Calculated properties

Si: silicon with 2 Al and 1 As added, and 1 Si removed, in charge state +2, structure 4e5c76 by r²SCAN => energy relative to the starting structure -0.87 eV
orthorhombic ordered In<sub>0.25</sub>Ga<sub>0.75</sub>N (Pmn2<sub>1</sub>, No. 31) by HSE06 => calculated smallest direct band-gap energy E<sub>g</sub>,dir 2.35 eV [measured: In0.25Ga0.75N (alloy, P63mc): band gap = 2.55 eV (film, 105 nm, 295 K, optical transmission)]
tetragonal CuGaI<sub>4</sub> (I-4, No. 82) by r²SCAN+rVV10 => net magnetic moment μ 0.0 μ_B/atom
hexagonal BaPdP (P6<sub>3</sub>/mmc, No. 194) by r²SCAN => mean atomic volume 24 Å3/atom